Computed values

[LDA] WV2S6 (R-3) (remark: doubtful: it includes the strain energy of another functional's geometry): heat of formation = -0.9 eV atom⁻¹
[r2SCAN+rVV10] NaAlPb2O6 (R3): heat of formation = -1.7 eV atom⁻¹
[LDA] trigonal ordered Cd0.5Hg0.5Be2S3 (P3m1, trigonal): heat of formation = -0.8 eV atom⁻¹
[AM05] monoclinic magnesium titanate (C2/m, monoclinic) (remark: doubtful: it includes the strain energy of another functional's geometry): heat of formation = -3.0 eV atom⁻¹; vs observed: MgTiO3 (R-3): formation enthalpy -1576.2 kJ/mol
[r²SCAN] Cs4Br3I (Cmmm): heat of formation = -2.1 eV atom⁻¹
[AM05] ZrTiNSe (R3m): heat of formation = -1.5 eV atom⁻¹
[r²SCAN] Cu4HfTe4 (I-42m): heat of formation = -0.4 eV atom⁻¹
[optB88-vdW] monoclinic AlBaSiN3 (P2_1, monoclinic) (remark: doubtful: it includes the strain energy of another functional's geometry): heat of formation = -1.4 eV atom⁻¹
[LDA] Co4Al3Si (P4/mmm) (remark: doubtful): heat of formation = -0.7 eV atom⁻¹
[LDA] MoRh3Al2 (P4/mmm): heat of formation = -0.8 eV atom⁻¹
[HSE06] Y3LuGa4 (Cm): heat of formation = -0.8 eV atom⁻¹
[r2SCAN+D3(BJ)-ATM] orthorhombic Zr4CN (Cmmm, orthorhombic): heat of formation = -1.1 eV atom⁻¹
[RPA@r2SCAN] hexagonal dipotassium disulfide (P6_3/mmc, hexagonal): heat of formation = -1.2 eV atom⁻¹; vs observed: K2S2 (P-62m): formation enthalpy -432.2 kJ/mol (298 K)
[TM] orthorhombic Al3PSb2 (Pmm2, orthorhombic) (remark: doubtful: it includes the strain energy of another functional's geometry): heat of formation = -0.2 eV atom⁻¹
[LDA] orthorhombic ordered LaPtSb0.25As0.75 (Imm2, orthorhombic) (remark: doubtful: it includes the strain energy of another functional's geometry): heat of formation = -1.2 eV atom⁻¹
[PBEsol] tetragonal magnesium indium sulfide (I-4, tetragonal): heat of formation = -0.8 eV atom⁻¹
[N12] Bi2O2Se (I4/mmm): heat of formation = -1.0 eV atom⁻¹; vs observed: formation enthalpy -437.7 kJ/mol, or -0.9072 eV/atom (298 K, temperature dependence of measured decomposition pressure)
[HSE06] monoclinic ordered Mg0.6Cd0.2Hg0.2Se0.2Te0.8 (Cm, monoclinic): heat of formation = -0.8 eV atom⁻¹
[LDA] trigonal Ag2AuY3 (P-3m1, trigonal): heat of formation = -0.5 eV atom⁻¹
[r²SCAN] rhombohedral ordered PbGe0.5Sn0.5 (R-3m, rhombohedral): heat of formation = 0.2 eV atom⁻¹
[r²SCAN] cubic PdCa3Ba (Pm-3m, cubic): heat of formation = -0.3 eV atom⁻¹
[HSE06] tetragonal CuAg2GeS4 (I-4, tetragonal) (remark: doubtful: it includes the strain energy of another functional's geometry): heat of formation = -0.3 eV atom⁻¹
[TPSS] cubic manganese hexafluorotitanate (Fm-3m, cubic): heat of formation = -3.1 eV atom⁻¹
[LDA] rhombohedral ordered Mg0.4Cd0.2Zn0.4O (R3m, rhombohedral): heat of formation = -2.1 eV atom⁻¹
[r²SCAN] tetragonal CdAu2I4 (P-42m, tetragonal): heat of formation = -0.4 eV atom⁻¹
[PBEsol] V3Mo2Ru (P4/mmm): heat of formation = -0.2 eV atom⁻¹
[revTPSS] PbHg3Te4 (P-43m): heat of formation = -0.1 eV atom⁻¹
[HSE06] tetragonal Co4LuY3C4 (I-42m, tetragonal) (remark: doubtful): heat of formation = -0.4 eV atom⁻¹
[PET-MAD-S 1.6 (machine-learned potential)] rhombohedral Zn3BeSe3Te (R3m, rhombohedral): heat of formation = -0.7 eV atom⁻¹
[RPA@PBEsol] L12 Pd3Cr (remark: not the ground state; doubtful: it includes the strain energy of another functional's geometry): heat of formation = -0.1 eV atom⁻¹
[MACE-MPA-0 (machine-learned potential)] tetragonal ZnTiZr (P4/nmm, tetragonal): heat of formation = -0.2 eV atom⁻¹
[PBEsol] Cs3TeH (Pm-3m): heat of formation = -0.7 eV atom⁻¹